Simulation summary

At the PBE+D4 level, trigonal Te (P3121) (at 1.5 GPa) (remark: without LO-TO splitting) shows an ω_max(Γ) of 128 cm^-1. Experimentally, Te (P3221) at ambient pressure has a highest zone-centre phonon of 141 cm⁻¹ (Raman at room temperature).

According to DFT (PBE), orthorhombic Cr2OSeBr2 (Pmm2) has a calculated band gap E_g of 0.00 eV.

According to WC, orthorhombic Ti2HfPb3O9 (Cmmm) has a calculated band gap E_g of 2.07 eV.

According to PBE+D3, 4H-SiC (started as P63mc) has an E_f of -0.29 eV per atom. In the lab, it shows a formation enthalpy of -66.6 kJ/mol, or -0.345 eV/atom (4H).

According to DFT (r2SCAN), orthorhombic Hf7NbSi8 (Pmmm) has a ρ of 9.400 g/cm³, a mean nearest-neighbour distance of 2.678 Å, a cell parameter a of 3.821 Å, a b lattice parameter of 7.529 Å, a cell parameter along the c axis of 9.621 Å and a mean Nb-site bond distance (CN = 12) of 2.898 Å.

At the SevenNet-l3i5 (machine-learned potential) level, MnFe2Ni9 (P4/mmm) (-1.5% biaxial strain in the (110) plane) shows a total energy per atom referenced to zero strain of 5.261 meV per atom and a mean in-plane normal stress in the tension-positive convention of -5.132 GPa.

According to PET-MAD-S 1.6 (machine-learned potential), tetragonal LiCsTeO4 (I-4) (remark: without LO-TO splitting) has an ω_max(Γ) of 821 cm^-1.

According to PBE0@PBE, PbSn5O6 (P4mm) (+3% biaxial strain in the (001) plane, other dimensions held) has a calculated band gap E_g of 1.92 eV.

According to vdW-DF-cx, rhombohedral CoMn3Si4 (R3) (-1% uniaxial strain along [0001]) has a calculated band gap E_g of 0.00 eV.

According to hybrid DFT (HSE06), monoclinic AlCuCl4 (P2/m) (+2.4% uniaxial strain along [100], other dimensions held) (remark: doubtful: it includes the strain energy of another functional's geometry) has a total energy per atom referenced to zero strain of -4.323 meV per atom.

At the PET-OMat-S (machine-learned potential) level, hexagonal NiPtCo2As2 (P-62m) (remark: without LO-TO splitting) shows an ω_max(Γ) of 291 cm^-1.

At the r2SCAN+D3(BJ) level, monoclinic Al3InAs4 (P2/m) (at 2.5 GPa) shows a DOS near E_F (about ±0.2 eV) of 0.210 states/eV per atom.

At the DFT (PBE) level, CaCdZn10 (P6/mmm) (+1.2% uniaxial strain along [11-20]) shows an average volume per atom of 17.7 Å^3/atom.

At the DFT (PBEsol) level, tetragonal GaInMn6N2 (P4/mmm) shows an average volume per atom of 10.8 Å^3/atom.

According to PW91, monoclinic TiHfO4 (Cm) (+1% biaxial strain in the (010) plane) (remark: doubtful) has an electron effective mass of 5.55 m₀.

At the rVV10 level, cubic BN (Fm-3m) shows a G_VRH of 276.9 GPa, a Young's modulus (Voigt–Reuss–Hill average) of 658.8 GPa, a total energy with respect to the R3m structure of 1947 meV per atom and a Poisson's ratio ν_H in the Hill approximation of 0.190. Experiment gives BN (cubic, F-43m) a shear modulus of 405 GPa (polycrystal, 298 K, binderless sintered, grain size 2-12 um) and a Poisson's ratio of 0.12. Experiment gives BN (phase not stated) a Young's modulus of 83 GPa (ceramic, hot pressed, about 5% porosity).

According to DFT (PBE), BaSrTiSnO6 (Pmmm) (at 5 GPa) has a cell parameter a of 4.032 Å, a b lattice parameter of 5.671 Å, a cell parameter along the c axis of 5.693 Å, a ρ of 6.218 g/cm³, a mean nearest-neighbour distance of 2.149 Å and a min. O–1NN distance of 1.956 Å.

At the DFT-LDA level, WSi2 (P6/mmm) shows a DOS near E_F (about ±0.2 eV) of 0.419 states/eV per atom, an avg. Fermi velocity v_F of 8.042 10⁵ m/s and a total energy with respect to the P6222 structure of 635.7 meV per atom.

According to vdW-DF, tetragonal BVO4 (I-4) (+1.6% uniaxial strain along [110]) (remark: doubtful) has a hole conductivity effective mass (directional harmonic mean) of 2.689 m₀.

According to PET-OMat-S (machine-learned potential), rhombohedral Cu4Ni2Pt (R3m) (remark: without LO-TO splitting) has an ω_max(Γ) of 279 cm^-1.

According to DFT (PBE), trigonal W2NbCN2 (P3m1) (at 2 GPa) has a DOS near E_F (about ±0.4 eV) of 0.517 states/eV per atom.

According to DFT (PBE), monoclinic Bi2AlGa (Cm) has an E_f of 0.05 eV per atom.

At the DFT (PBEsol) level, monoclinic AlInSc2N4 (C2/m) (+2.4% uniaxial strain along [100], other dimensions held) shows a total energy per atom referenced to zero strain of 7.600 meV per atom and a uniaxial stress (tension positive) of 9.136 GPa.

According to DFT (PBE), tetragonal CuO (P4_2/mmc) has a DOS near E_F (about ±0.2 eV) of 0.539 states/eV per atom and an avg. Fermi velocity v_F of 3.077 10⁵ m/s.

According to WC, NaBiTi2O6 (P4/mmm) has an average volume per atom of 11.6 Å^3/atom.

At the DFT (PBEsol) level, tetragonal AlGa3P4 (P-4m2) shows an average volume per atom of 20.2 Å^3/atom.

At the DFT (PBEsol) level, rhombohedral ZrCe (R-3m) shows a ρ of 8.043 g/cm³, a mean nearest-neighbour distance of 3.203 Å, a cell parameter a of 3.203 Å and a mean Zr-site bond distance (CN = 12) of 3.233 Å.

At the DFT (r2SCAN) level, LiPd2As (Fm-3m) shows a DOS near E_F (about ±0.2 eV) of 0.488 states/eV per atom and an avg. Fermi velocity v_F of 5.940 10⁵ m/s.

At the PBEsol+D3(BJ) level, monoclinic Al3GaZn2O8 (Cm) (+1.5% biaxial strain in the (001) plane, other dimensions held) shows a hole conductivity effective mass (directional harmonic mean) of 1.499 m₀.

At the vdW-DF-C09 level, orthorhombic Rb2Se3 (Cmc2_1) (-2.25% uniaxial strain along [010]) shows a calculated direct gap E_g,dir of 0.696 eV.

According to DFT (PBEsol), tetragonal BiFeZr2Te2 (P-4m2) (+3% biaxial strain in the (001) plane) has a DOS near E_F (about ±0.2 eV) of 0.789 states/eV per atom, a spin polarisation near the Fermi level of -26.19 %, a highest spin magnetic moment among all atomic sites of 2.511 Bohr magnetons and a mean in-plane normal stress in the tension-positive convention of 4.045 GPa.

According to DFT-LDA, InAlS3 (Cm) (-3% uniaxial strain along [010]) has a calculated direct gap E_g,dir of 1.636 eV.